r²SCAN+rVV10 gives orthorhombic SnSrO₃ (space group Pnma) a mean atomic volume of 13.1 Å3/atom. In experiments on it, the volume is 13.07 Å³/atom (diffraction).
r²SCAN gives cubic Sn₆SiO₈ (space group F4̄3m) a mean atomic volume of 18.6 Å3/atom. In experiments on Sn6SiO8 (P63mc), the volume is 18.77 Å³/atom (diffraction).
PBEsol gives orthorhombic TaHfB₄ (space group Immm) a mean atomic volume of 9.3 Å3/atom.
r²SCAN+rVV10 gives hexagonal Ni₃Cs₂As₃ (space group P6̄m2) a mean atomic volume of 24.1 Å3/atom.
r²SCAN gives orthorhombic SnBa₄Te₅ (space group Imm2) a mean atomic volume of 42.5 Å3/atom.
PBE predicts that tetragonal In₂Zn₂Lu (space group I4/mmm) has a mean atomic volume of 21.4 Å3/atom.
r²SCAN gives GaF (space group P4/nmm) a mean atomic volume of 16.1 Å3/atom.
r²SCAN+rVV10 predicts that cubic ScTl₂LiCl₆ (space group Fm3̄m) has a mean atomic volume of 24.4 Å3/atom.
optB86b-vdW gives tetragonal ThYSe₄ (space group P4mm) a mean atomic volume of 24.0 Å3/atom.
r²SCAN predicts that orthorhombic MgAgCl₃ (space group Cmcm) has a mean atomic volume of 20.8 Å3/atom.
r²SCAN predicts that trigonal Au₂LaLiP₂ (space group P3̄m1) has a mean atomic volume of 19.2 Å3/atom.
r²SCAN+rVV10 gives rhombohedral Cs₄GeBr₆ (space group R3̄c) (ISPIN = 1) a mean atomic volume of 40.2 Å3/atom.
r²SCAN predicts that cubic CaNa₂GeO₄ (space group P2₁3) has a mean atomic volume of 13.9 Å3/atom.
PBEsol gives orthorhombic ScCdRbSe₃ (space group Cmcm) a mean atomic volume of 27.3 Å3/atom.
r²SCAN predicts that monoclinic CdSe₂C₂N₂ (space group C2/m) has a mean atomic volume of 21.8 Å3/atom.
r²SCAN predicts that hexagonal Hf₂PS (space group P6̄m2) has a mean atomic volume of 17.8 Å3/atom.
r²SCAN gives orthorhombic AlCu₂RuSi (space group Cmcm) a mean atomic volume of 12.2 Å3/atom.
r²SCAN gives Mg2Pt (space group P4/mmm) a mean atomic volume of 20.1 Å3/atom.
r²SCAN gives orthorhombic Ga₄ZnP₄S (space group Imm2) a mean atomic volume of 20.2 Å3/atom.
r²SCAN+rVV10 predicts that monoclinic Mo₅NbK₂S₆ (space group Pm) has a mean atomic volume of 20.9 Å3/atom.
r²SCAN+rVV10 predicts that rhombohedral PbSb₂Te₄ (space group R3̄m) has a mean atomic volume of 33.0 Å3/atom.
r²SCAN predicts that Sm3NbO7 (space group C2221) has a mean atomic volume of 14.1 Å3/atom.
r²SCAN+rVV10 gives rhombohedral TlSbS₂ (space group R3) a mean atomic volume of 26.3 Å3/atom. Experimentally, TlSbS2 (P-1) has a volume of 26.66 Å³/atom (diffraction).
r²SCAN+rVV10 gives BrCl (space group Aem2) a mean atomic volume of 28.1 Å3/atom.